Simulation summary

With rVV10, we obtain for RuVN2 (P-6m2) a DOS within ~0.2 eV of E_F of 0.802 states/eV per atom and an average Fermi velocity of 3.034 10⁵ m/s.
Measurements on unstrained W (Im-3m) find a band gap of 0 eV (a metal, no gap). Calculations on W (Im-3m) (-2% biaxial strain in the (111) plane) with r²SCAN yield a calculated E_gap of 0.00 eV.
In experiments on LiO (P63/mmc) at ambient pressure, the optical gap is 3.0 eV (powder, 295 K, UV/Vis diffuse reflectance). With GGA-PBE, we obtain for hexagonal LiO (P63/mmc, #194) (under 6 GPa pressure) a calculated lowest direct bandgap of 2.143 eV.
Calculations on GeSiC2 (P-6m2, #187) (-1% uniaxial deformation along [1-100]) with LDA yield a calculated E_gap of 1.33 eV.
Calculations on CaCd2As2 (P-3m1) with PET-OMAD-S (machine-learned potential) (remark: without LO-TO splitting) yield an ω_max(Γ) of 188 cm^-1.
With GGA-PBEsol, we obtain for Ta2WN3 (P-62m, #189) (remark: without LO-TO splitting) an ω_max(Γ) of 676 cm^-1.
Experimentally, Al0.5Ga0.5N (alloy, P63mc) has an electron mobility of 33.6 cm²/(V s) (film, doped, 1.4e+18 carriers per cm³, 295 K, Hall mobility, van der Pauw Hall effect) and an electron mobility of 74 cm²/(V s) (film, 4.4e+18 carriers per cm³, n-type, Si-In co-doped). Experimentally, Al0.5Ga0.5N (alloy, wurtzite, P63mc) has a hole mobility of 2.7 cm²/(V s) (film, 2.2e+17 carriers per cm³, p-type, Mg-doped, on AlN/sapphire template). With PBEsol on HSE06 bands+SOC, we obtain for GaAlN2 (R-3m) a μ_n (directional avg., T = 300 K) of 537.6 cm²/(V s), a mobility of electrons within the basal plane at T = 300 K of 508.9 cm²/(V s), a μ_e,∥c (300 K) of 595.1 cm²/(V s), a μ_e along the stress axis at 300 K of 595.1 cm²/(V s), a μ_n (⊥ stress, avg., 300 K) of 508.9 cm²/(V s) and a hole mobility μ_h at 300 K (averaged over directions) of 42.48 cm²/(V s).
With GGA-PBE, we obtain for WMoGe2Si2 (P4/mmm, #123) a DOS within ~0.2 eV of E_F of 0.161 states/eV per atom.